Calculated properties

formula  symmetry  case  functional  remark  result  expt.
Cr1 Ni1 Te2(010)  Imm2, orthorhombic  5.7 Å thick  DFT (PBEsol)  -  net magnetic moment μ 0.93 μB per atom  -
Si2 Sn1(110)  Imma, orthorhombic  film thickness: 7.7 Å, termination: H  DFT (PBE)  -  electron affinity (EA) 3.42 eV  -
TaNbSSe3  P3m1  Bi substituting for Se (site 2 of 6), 1 in 18  MACE-MPA-0 (machine-learned potential)  doubtful: it includes the strain energy of another functional's geometry  substitutional energy 1.48 eV  -
Ni1 Pt1 Si2(110)  P4mm, tetragonal  4.6 Å thick  r2SCAN meta-GGA  -  work function 4.97 eV  -
hafnium titanate (HfTiO4)  I4_1md, tetragonal  -  RPBE  doubtful: it includes the strain energy of another functional's geometry  enthalpy of formation -3.05 eV per atom  HfTiO4 (orthorhombic alpha-PbO2 type, disordered, Pbcn): formation enthalpy -2034 kJ/mol (powder, 298 K, oxide-melt solution calorimetry with tabulated oxide enthalpies)
Fe1 Ru1(110)  Pm-3m, cubic  10.5 Å thick  vdW-DF-cx  -  work function 5.01 eV  -
Bi1 Ga2 Sb1 Te6  P1, triclinic  -  PBE+D3(BJ)  -  calculated widest DOS gap near the Fermi level E_F 0.254 eV; calculated HOMO-LUMO energy gap ΔE_HL 0.254 eV  -
tetragonal barium molybdate(VI)  -  -  DFT (PBE)  -  ρ 4.712 g/cm³; mean nearest-neighbour distance 1.954 angstrom; a 5.677 angstrom; c-axis lattice parameter 13.00 angstrom; mean bond length at the Mo site for 4-fold coordination 1.785 angstrom  density 4.975 g/cm³ (298 K), a = 5.56 Å (powder XRD)
cubic zinc(II) sulfide  -  Zn_i (q = 0), 32-atom supercell  DFT (PBEsol)  -  calculated widest DOS gap near the Fermi level E_F 1.590 eV; calculated HOMO-LUMO energy gap ΔE_HL 0.641 eV  undoped ZnS (zinc blende, F-43m): band gap 3.68 eV (direct, bulk)
Co3 Ni1 Si8  Pm-3m, cubic  Zn_Si, 1 out of 16  DFT (PBEsol)  -  electronic DOS in a window of about ±0.4 eV centered on the Fermi energy 0.357 states/eV per atom  -
C2 Hf1 Ta1(10-10)  R-3m, rhombohedral  4.6 Å thick  DFT (PBE)  -  mean nearest-neighbour distance 2.094 angstrom; slab thickness between the outermost nuclei 3.538 angstrom; minimum interatomic distance 1.998 angstrom  -
C1 Ge2 Si3  I-4m2, tetragonal  Va_C (q = 0), 30-atom supercell  DFT (PBEsol)  -  mean radial displacement of the defect's first coordination shell (positive outward) -0.013 angstrom; maximum change in position of a host atom 0.249 angstrom  -